Calculated properties

According to HISS, a 2D sheet of AlGeTe<sub>3</sub> [P-31m] (2 monolayers) has an ionization potential of 5.93 eV.
According to HSE06, the (11-20) surface of SrTiO3 [R-3] (5.4 Å film) has an ionization potential of 6.67 eV. When SrTiO3 (cubic perovskite, Pm-3m) is measured, the ionisation energy is 7.5 eV ((001) face, photoelectron spectroscopy).
According to r2SCAN, the (11-20) surface of InGa2B2Sb5 [R3m] (4.1 Å film) has an ionization potential of 5.22 eV.
According to PBEsol, the (001) surface of K2Ag2GeSe4 [Fddd] (10.7 Å film) has an ionization potential of 4.72 eV.
According to r2SCAN, the (11-20) surface of In<sub>4</sub>PSb<sub>3</sub> [R3m] (film 11.2 angstroms in thickness) has an ionization potential of 4.87 eV.
At the r2SCAN level, the (001) surface of tin monosulfide (SnS) [P4/nmm] (film 11.5 angstroms in thickness) shows an ionization potential of 4.69 eV. Experimentally, SnS (Pnma) has an ionisation energy of 4.71 eV (single crystal, 300 K, XPS).
At the HISS level, a sheet of N2S3Cl2 (remark: doubtful) shows an ionization potential of 7.26 eV.
At the HSE06 level, the (110) surface of CdSnSb2 [I-42d] (13.8 Å film) shows an ionization potential of 4.90 eV.